SnO2 (stannic oxide) (No. 70) / r²SCAN (remark: doubtful) / m_h* (harmonic average over directions): 4.166 mₑ
BiI (bismuth monoiodide) (No. 194) / PBE+D3(BJ) / N(E) within ~0.2 eV of E_F: 1.113 states/eV per atom / average Fermi velocity: 4.657 10⁵ m/s / structural energy difference relative to the C2/m form: 751.4 meV/atom
kesterite CZGSe, (100)-plane biaxial strain: -1.5% / CHGNet 0.3.0 (machine-learned potential) / strain energy per atom: 0.762 meV/atom / average in-plane stress (tensile positive): -0.380 GPa
In2PAs (P-4m2), +1.6% biaxial strain in the (110) plane / PBEsol (remark: without LO-TO splitting) / top zone-centre optical mode: 291 1/cm
Mg2GaVP4 (I-4), +2% biaxial strain in the (100) plane / optB88-vdW / volume per atom: 23.0 Å3/atom
SnSSe (No. 8), (001)-plane biaxial strain: +0.8% / PBE+D3(BJ) / longest S–X distance (X = first-shell neighbor): 2.628 angstrom / out-of-plane strain normal to (001): -0.855 %
CdAs2 (cadmium diarsenide) (No. 98), (001)-plane biaxial strain: +3% / CHGNet 0.3.0 (machine-learned potential) / volume per atom: 26.9 Å3/atom
ZnMn3SSe3 (No. 6) / AM05 / magnetization M: 1.87 μB per atom
PtZrSi2 (No. 26) / PW91 / volume per atom: 16.9 Å3/atom
Sn2Ba3 (No. 96), -0.5% uniaxial strain parallel to [001] / PET-MAD-S 1.6 (machine-learned potential) / strain energy per atom: 0.148 meV/atom / uniaxial stress (tension positive): -0.240 GPa
In2NAs (No. 156), (0001)-plane biaxial strain: -0.75% / PBE / unit-cell edge length a: 3.908 angstrom / c: 19.92 angstrom / ρ: 6.024 g/cm^3 / nearest-neighbor distance averaged over all atoms: 2.334 angstrom / shortest In–neighbor distance in the first coordination shell: 2.180 angstrom / longest In–X distance (X = first-shell neighbor): 2.633 angstrom
Al2B2N3Sb (No. 8) / PET-OMat-S (machine-learned potential) / frequency of the lowest Γ-point optical mode (negative values denote imaginary frequencies): 12.11 1/cm
VTaSe5 (No. 107), 4 GPa / vdW-DF-C09 (remark: doubtful: it relaxed to a cell whose proportions differ from the given one's by over 8%) / volume per atom: 32.0 Å3/atom
MoWS2Se2 (No. 8) / GW (G₀W₀@PBE) / calculated band gap E_g: 1.12 eV [experimental value: MoWS2Se2 (alloy, P63/mmc): optical gap = 1.74 eV (nanostructure, UV-Vis absorbance)]
Ga9Pt2Y3 (No. 71), (100)-plane biaxial strain: -0.5% / PBEsol / N(E) within ~0.4 eV of E_F: 0.329 states/eV per atom
B5P3As2 (No. 160), -1.5% uniaxial strain parallel to [0001] / HSE06 / calculated band gap E_g: 1.79 eV